Task: estimate the rSCAN result for GaIn₂P₂As [Imm2, #44].
Answer: theoretical band gap 0.94 eV

Q: What does PET-OMAD-S (machine-learned potential) give for Cu₃Ca₂Ba₂HgO₈ [P4/mmm, #123] (-0.5% equibiaxial strain in (001))?
A: The energy relative to the unstrained structure is 0.638 meV atom⁻¹ and the mean in-plane stress (negative in compression) is -1.415 GPa.

Task: estimate the DFT (r2SCAN) result for LuScSi2O7 [C2] (+5.4% shear strain between [010] and [001]) (remark: doubtful).
Answer: hole effective mass (harmonic mean over directions) 2.859 mₑ

Q: What does rSCAN give for CoRh [P3m1, #156] (+1.2% equibiaxial strain in (0001))?
A: The density of states within about 0.2 eV of the Fermi energy is 1.137 states/eV per atom, the Fermi velocity averaged over the Fermi surface is 3.221 10⁵ m/s, the spin polarization near the Fermi level is -21.41 % and the maximum site-projected spin moment is 2.047 Bohr magnetons.

Task: estimate the DFT-PBE result for MoP [P-6m2] (+1.2% biaxial strain in the (0001) plane).
Answer: density of states within about 0.2 eV of the Fermi energy 0.432 states/eV per atom, Fermi velocity averaged over the Fermi surface 5.740 10⁵ m/s, energy relative to the unstrained structure 4.845 meV atom⁻¹ and mean in-plane stress (negative in compression) 4.269 GPa

Q: What does DFT (r2SCAN) give for ZnK₄P₂ [C222₁, #20]?
A: The electron effective mass m* is 0.28 mₑ.

Q: What does hybrid DFT (HSE06) give for Al3NAs2 [I-4m2]?
A: The theoretical lowest direct band-gap energy E_dir is 0.883 eV.

Q: What does MACE-MPA-0 (machine-learned potential) give for V₃Ta₃B₈ [Cm, #8]?
A: The G_VRH is 220.9 GPa, the VRH-averaged elastic modulus E is 544.3 GPa, the Poisson's ratio (Voigt–Reuss–Hill average) is 0.232, the polycrystalline longitudinal sound velocity is 8.083 km/s, the polycrystalline transverse sound velocity is 4.774 km/s and the elastic-constant Debye temperature TD is 741.6 K.

Q: What does PW91 give for a freestanding sheet of NiCoO₄ (uniaxial Δa/a0 = +2%, with a the shortest lattice vector)?
A: The net spin moment is 0.17 μB per atom.

Task: estimate the DFT-PBEsol result for L10 FePt (-3% equibiaxial strain in (110)) (remark: not the ground state).
Answer: density of states within about 0.4 eV of the Fermi energy 1.074 states/eV per atom, maximum site-projected spin moment 2.766 Bohr magnetons, energy relative to the unstrained structure 25.76 meV atom⁻¹ and mean in-plane stress (negative in compression) -11.01 GPa
Experimentally, FePt (P4/mmm) has an ordered moment of 2.8 μB (for Fe, by neutron diffraction, on a bulk sample).

Task: estimate the DFT-PBE result for marshite (copper monoiodide).
Answer: electron effective mass m* 0.15 mₑ
When it is measured, the electron mass is 0.33 m_e (from emission band temperature shift, exciton-electron collision emission).

Q: What does DFT-PBE give for SnSrTi2O6 [P4mm]?
A: The density is 4.930 g/cc, the nearest-neighbor distance averaged over all atoms is 1.993 angstrom, the length of lattice vector a is 3.832 angstrom, the c lattice constant is 9.128 angstrom and the avg. NN distance at the Sn site (12 neighbors) is 2.868 angstrom.